Computed values

According to r2SCAN+rVV10, trigonal VSn2PtTe8 (P-3m1) has a volume per atom of 28.9 Å³/atom. At the GGA-PBEsol level, orthorhombic Au5In2 (Cccm) shows an electronic density of states near the Fermi level (within about 0.4 eV) of 0.315 states/eV per atom. According to r²SCAN, tetragonal CsNaVF2Br4 (I-4m2) has a volume per atom of 29.4 Å³/atom. At the r²SCAN level, monoclinic Na2Se5 (C2/m) shows a calculated Eg^dir of 1.000 eV. According to GGA-PBEsol, monoclinic ReMoPBi3 (Cm) has a calculated E_gap of 0.00 eV. At the MACE-MPA-0 (machine-learned potential) level, BaPdO3 (P63mc) shows a volume per atom of 15.9 Å³/atom. At the PBEsol+D3 level, BAsH5Br (Cmc21) shows an electron effective mass of 0.95 m_0. According to rVV10, Sn3Pb (I-42d) has a heat of formation of 0.05 eV atom⁻¹. According to SCAN, tetragonal Ti5RuFe4 (P4/mmm) (remark: doubtful: it includes the strain energy of another functional's geometry) has a heat of formation of -0.49 eV atom⁻¹. According to WC, hexagonal K6AsBi (P-6m2) (under biaxial strain of +1% in the (10-10) plane) has a ΔE vs. the undeformed cell of 0.678 meV/atom and an average in-plane stress (tensile positive) of 0.258 GPa. According to HSE06, tetragonal HfV2WO10 (P4) (under 7.5 GPa) has a calculated E_gap of 2.46 eV. According to r²SCAN, ScPd6In2 (P-62m) has an electronic density of states near the Fermi level (within about 0.2 eV) of 0.388 states/eV per atom, a Hill-averaged shear modulus GH of 36.29 GPa, an aggregate Young's modulus Y (VRH) of 100.0 GPa, a single-crystal elastic constant C11 of 213.5 GPa, a single-crystal elastic constant C12 of 130.7 GPa and a single-crystal elastic constant C13 of 103.2 GPa. At the PBEsol+U level, orthorhombic Cs2UO4 (caesium uranate) (Cmmm) (+1% [100] uniaxial strain) shows a ΔE vs. the undeformed cell of 0.147 meV/atom and a σ_uniaxial (tensile > 0) of 0.184 GPa. According to r²SCAN, tetragonal SrNbPO2 (P4/mmm) has a lattice parameter a of 4.075 Å, a c-axis lattice parameter of 5.004 Å, a density ρ of 4.867 g cm⁻³ and a mean nearest-neighbour distance of 2.299 Å. At the PET-OMat-S (machine-learned potential) level, Ti4Ru5Al (P4/mmm) (remark: without LO-TO splitting) shows an ω_max(Γ) of 372 cm^-1. According to LDA, tetragonal CS2 (carbon bisulfide) (P42/mnm) has a lowest Γ-point phonon frequency excluding acoustic modes (imaginary reported as negative) of 50.83 cm^-1. According to HSE12s, Pt2Pb3 (P-3m1) has a bulk elastic modulus of 78 GPa. According to vdW-DF3-opt1, hexagonal Mg4IrAuIn2 (P-6m2) has a volume per atom of 19.8 Å³/atom. At the r²SCAN level, monoclinic PtNi3Ge2Si2 (Pm) shows an average distance from the Pt site to its 10 nearest neighbors of 2.611 Å. According to GGA-PBEsol, tetragonal Cs2MgSnSe4 (I-42m) has a single-crystal elastic constant C13 of 7.51 GPa, a single-crystal elastic constant C33 of 69.78 GPa, a single-crystal elastic constant C44 of 8.89 GPa, a Poisson's ratio (Voigt–Reuss–Hill average) of 0.276, an aggregate compressional wave velocity VP of 2.738 km/s and a transverse wave speed cT in a polycrystalline solid of 1.524 km/s. At the GGA-PBEsol level, orthorhombic Sc2PSe (Pmmn) (at the lattice parameters of Sc2AsSe) shows an electronic density of states near the Fermi level (within about 0.2 eV) of 0.351 states/eV per atom, a Hill-averaged shear modulus GH of 56.16 GPa, an aggregate Young's modulus Y (VRH) of 136.1 GPa, a Poisson's ratio (Voigt–Reuss–Hill average) of 0.211, an aggregate compressional wave velocity VP of 6.048 km/s and a transverse wave speed cT in a polycrystalline solid of 3.659 km/s. According to GGA-PBEsol, NbPd7 (Fm-3m) (at 3 GPa) has an electronic density of states near the Fermi level (within about 0.2 eV) of 0.811 states/eV per atom, a Hill-averaged shear modulus GH of 86.11 GPa, an aggregate Young's modulus Y (VRH) of 229.8 GPa, a single-crystal elastic constant C11 of 300.5 GPa, a single-crystal elastic constant C12 of 197.2 GPa and a single-crystal elastic constant C44 of 121.2 GPa. According to rev-vdW-DF2, monoclinic Ge2PtSe2Te2 (C2/m) has a calculated E_gap of 0.00 eV. According to r²SCAN, rhombohedral BiFeO3 (R3c) (remark: doubtful) has a harmonic mean of the directional hole effective masses of 1.562 m_0. According to HISS, cubic NbAu7 (Fm-3m) has a volume per atom of 17.6 Å³/atom. According to r2SCAN+D3(BJ), monoclinic ZrSe3 (zirconium triselenide) (P21/m) has a strong-absorption onset (α = 10 μm⁻¹) of 1.710 eV, a reflectance (589 nm) of 32.11 %, a n at 589 nm of 3.491, an Im(ñ) at 589 nm of 0.633, a n at 193 nm of 1.686 and an Im(ñ) at 193 nm of 2.188. At the HSE06 level, chalcopyrite silver thioaluminate (under 2 GPa) shows a calculated E_gap of 3.27 eV. When AgAlS2 (I-42d) is measured, the band gap is 3.19 eV (the energy of the direct band-edge exciton, at 300 K, by thermoreflectance spectroscopy, on a single crystal). According to r²SCAN, tetragonal LaCuF4 (P4/mmm) has a heat of formation of -3.24 eV atom⁻¹. According to r²SCAN, tetragonal TaAg (P4/mmm) has an electronic density of states near the Fermi level (within about 0.2 eV) of 0.818 states/eV per atom and a mean Fermi speed of 5.662 10⁵ m/s. At the rev-vdW-DF2 level, trigonal In7GaTe3Se5 (P3m1) (under biaxial strain of +3% in the (0001) plane) shows a volume per atom of 32.9 Å³/atom. According to PET-MAD-S 1.6 (machine-learned potential), tetragonal NbZn2In (P4/mmm) has a lowest Γ-point phonon frequency excluding acoustic modes (imaginary reported as negative) of 119.0 cm^-1. According to r²SCAN, rhombohedral Hg2Zn3STe4 (R3m) has a volume per atom of 29.3 Å³/atom.